DFT results

crystal  symmetry  system  theory  remark  result  lab value
tetragonal SrTiO3  I4/mcm  -  PET-OMat-S (machine-learned potential)  -  average volume per atom 12 Å³ per atom  volume = 11.84 Å³/atom (diffraction)
Al2PSb  P4/mmm  -  PET-MAD-S 1.6 (machine-learned potential)  -  elastic tensor component C44 33.45 GPa; Poisson's ratio (Voigt–Reuss–Hill average) 0.277  -
Ge3C2Si  P63/mmc  -  SevenNet-l3i5 (machine-learned potential)  -  min. optical phonon freq. at Γ (imag. as negative) -154.0 cm⁻¹  -
silver chromite (AgCrO2)  C2/m  -  optB88-vdW  -  magnetization M 0.0 μ_B/atom  -
hexagonal gadolinia  P-3m1  -  rigid-ion Morse (force field)  without LO-TO splitting  highest optical phonon frequency at Γ 496 cm⁻¹  Gd2O3 (Ia-3): highest zone-centre phonon = 569 cm⁻¹ (powder, Raman)
silver (Ag)  Fm-3m  -  EAM (force field)  -  Hill-averaged shear modulus GH 29.82 GPa; polycrystalline Young's modulus (Hill) 81.66 GPa; elastic tensor component C11 124.7 GPa; elastic tensor component C12 93.76 GPa; elastic tensor component C44 46.21 GPa  shear modulus = 29 GPa (fcc), Young's modulus = 80 GPa (fcc, 293 K), C11 = 122.2 GPa (fcc, single crystal, 298 K), C12 = 90 GPa (fcc, single crystal), C44 = 46 GPa (fcc, single crystal)
Hf2ZrS6  P-3m1  biaxially strained by -1.5% in the (0001) plane  PBE+D3(BJ)  -  lattice constant a 3.556 Å; cell parameter along the c axis 17.32 Å; mass density 5.608 g/cc; mean distance to the closest neighbouring atom 2.532 Å; shortest center-to-vertex distance in the Hf coordination polyhedron 2.527 Å; longest Hf bond length in the first coordination shell 2.527 Å  -
CdI2  -  sheet  vdW-DF2  -  EA 4.5 eV  -
SiGe  Amm2  -  PBE+SOC  -  average volume per atom 22 Å³ per atom  -
WTaS3Se  P3m1  on the lattice of WReS3Se  r²SCAN  -  electronic density of states near the Fermi level (within about 0.2 eV) 0.385 states/eV per atom  -
PdNiGeSi  Pmn21  -  GGA-PBEsol  doubtful: it includes the strain energy of another functional's geometry  formation energy from the elements -0.5 eV/atom  -
Pb2HfSnO6  Pmm2  +2.4% biaxial strain in the (001) plane  CHGNet 0.3.0 (machine-learned potential)  -  average volume per atom 15 Å³ per atom  -
Sn3GeO8  C2/m  uniaxial strain ∥ [100]: -3%  MACE-MPA-0 (machine-learned potential)  -  average volume per atom 12 Å³ per atom  -
AlBNP  P-6m2  -  rVV10  without LO-TO splitting  highest optical phonon frequency at Γ 994 cm⁻¹  -
GaAl2P2Sb  P3m1  -  GGA-PBEsol  without LO-TO splitting  highest optical phonon frequency at Γ 434 cm⁻¹  -
GeSn5N8  Pm  -  GGA-PBE  -  mass density 5.690 g/cc; mean distance to the closest neighbouring atom 1.998 Å; lattice constant a 8.697 Å; unit cell dimension b 3.408 Å; cell parameter along the c axis 8.802 Å; β (conventional cell) 119.5 °  -
HfVW  Imma  -  DFT-LDA  -  electronic density of states near the Fermi level (within about 0.2 eV) 1.073 states/eV per atom  -
YAl2GaN4  I4/mmm  -  HSE  -  theoretical band gap Eg 2.7 eV  -
NaGeN  P63mc  -  PET-OMat-S (machine-learned potential)  -  average volume per atom 15 Å³ per atom  -
Li2TaSbO6  R-3  -  CHGNet 0.3.0 (machine-learned potential)  -  compression modulus 124 GPa  -
WS2  P63/mmc  -  r2SCAN+rVV10  without LO-TO splitting  highest optical phonon frequency at Γ 442 cm⁻¹  highest zone-centre phonon = 438 cm⁻¹ (at 300 K, by infrared reflectance, on a pressed pellet)
MnVP2  P-3m1  -  r²SCAN  -  electronic density of states near the Fermi level (within about 0.2 eV) 0.506 states/eV per atom; Fermi velocity averaged over the Fermi surface 3.086 10⁵ m/s; spin polarization near the Fermi level -22.70 %; maximum local spin moment 2.529 μB  -
In4PAs2Sb  Pmm2  -1.2% biaxial strain in the (001) plane  PET-OMat-S (machine-learned potential)  -  average volume per atom 30 Å³ per atom  -
rutile MgF2  P42/mnm  -  HSE06@PBE  -  theoretical minimum vertical band gap 9.105 eV  band gap = 12.4 eV (reflectance)